First-principles data

Q: What does DD-r²SCANH give for PSF3 in Pmn2_1 (at 4 GPa)?
A: The calculated smallest direct gap is 8.500 eV.

Task: estimate the r2SCAN result for InGa3BP5 in R3m (-2.25% (11-20) biaxial strain, out-of-plane dimension fixed).
Answer: calculated smallest direct gap 0.324 eV

Task: estimate the HSE06 result for TiSeO in P31.
Answer: calculated smallest direct gap 2.285 eV

Q: What does r²SCAN+D3(BJ) give for Ne in Fm-3m (at 4 GPa)?
A: The calculated smallest direct gap is 14.00 eV.
Measurements on Ne (solid, Fm-3m) at ambient pressure find a band gap of 21.5 eV (solid).

Task: estimate the PBEsol+D3 result for S in P-1.
Answer: calculated smallest direct gap 2.191 eV

Task: estimate the HSE06 result for Zr3GeO8 in I-42m.
Answer: calculated smallest direct gap 5.981 eV

Task: estimate the LDA result for hafnium tin platinum selenide (HfSn2PtSe8) in P3m1 (remark: doubtful: the gap is so narrow that the bands may be crossed or inverted).
Answer: calculated smallest direct gap 0.882 eV

Task: estimate the HSE06 result for BaSiP2O8 in C2/m (-2.4% (001) biaxial strain, out-of-plane dimension fixed).
Answer: calculated smallest direct gap 7.621 eV, energy relative to the unstrained cell 15.48 meV/atom and mean in-plane stress, positive in tension -8.044 GPa

Q: What does HSE06+D3 give for C5H9NO6S in P-1 (+3% [001] uniaxial strain, lateral dimensions fixed)?
A: The calculated smallest direct gap is 4.760 eV, the energy relative to the unstrained cell is 0.506 meV/atom and the uniaxial stress, positive in tension is 1.176 GPa.

Q: What does HSE06 give for Ga3In4As4Sb3 in R3m (+2% (0001) biaxial strain, out-of-plane dimension fixed)?
A: The calculated smallest direct gap is 0.195 eV.

Task: estimate the HSE06+D3(BJ) result for C4H6I2N2Zn in Cmcm (at 0.5 GPa).
Answer: calculated smallest direct gap 5.000 eV

Task: estimate the DD-RSH-CAM result for Rb2SnClBr5 in I4mm.
Answer: calculated smallest direct gap 4.161 eV

Task: estimate the r2SCAN result for KAlTe2 in P42/m (+3% biaxial strain in the (001) plane, other dimensions held).
Answer: calculated smallest direct gap 2.765 eV

Task: estimate the LDA result for C2H6IN in Pbca.
Answer: calculated smallest direct gap 1.860 eV

Task: estimate the HSE06+D3 result for C3S2 in Cmce.
Answer: calculated smallest direct gap 2.911 eV

Task: estimate the HSE06 result for Ga6PAs2Sb3 in P1.
Answer: calculated smallest direct gap 0.359 eV

Q: What does HSE06 give for Ba2Sc3GaO8 in P3?
A: The calculated smallest direct gap is 4.916 eV.

Task: estimate the TASK result for gallium sulfide (GaS) in R-3m (uniaxially strained by +1.2% along [11-20]).
Answer: calculated smallest direct gap 2.877 eV
In the lab, GaS (3-layer polytype, R-3m) shows a band gap of 2.55 eV (film, room-temperature photoluminescence).

Q: What does PBEsol give for ordered Sn1.5SiGe0.5N4 in Cm (at 5 GPa)?
A: The calculated smallest direct gap is 1.258 eV.

Q: What does vdW-DF2 give for Ag3Cd2AsO6 in C2/m (+3.6% shear strain between [010] and [100]) (remark: doubtful: the gap is so narrow that the bands may be crossed or inverted)?
A: The calculated smallest direct gap is 0.165 eV.

Q: What does PBEsol give for rubidium zinc tin telluride (Rb2ZnSnTe4) in I-42m?
A: The calculated smallest direct gap is 0.950 eV.

Q: What does HSE06 give for Ca3La3As2PS3 in Cm?
A: The calculated smallest direct gap is 1.701 eV and the hole mass (harmonic mean over directions) is 0.601 m_e.

Task: estimate the GW (G₀W₀@HSE06) result for lanthanum yttrium aluminum oxide (La4Y3AlO12) in P-1 ((100) in-plane biaxial strain of -1.2%).
Answer: calculated smallest direct gap 6.843 eV

Q: What does DD-r²SCANH give for LiAg2NbSe4 in P-42m?
A: The calculated smallest direct gap is 2.640 eV.